compound  functional  share of the lattice thermal conductivity that is tunnelling between modes in r2SCAN at 300 K [%]  ratio of the best direction's lattice thermal conductivity to the worst's at 300 K by the Boltzmann equation in r2SCAN  lattice thermal conductivity in its worst direction at 300 K by the Boltzmann equation in r2SCAN [W/(m K)]  mean width of the phonons, as a share of their frequency, in r2SCAN at 300 K [%]  mean lattice thermal conductivity at 300 K by the Boltzmann equation in r2SCAN [W/(m K)]  experiment
orthorhombic antiperovskite Ba3GeO  Boltzmann equation in r2SCAN  22.19  1.09  1.06  5.5  1.11  thermal conductivity = 0.77 W/(m K) (polycrystal, 80.4% dense, 300 K, less the electrons' part, laser flash)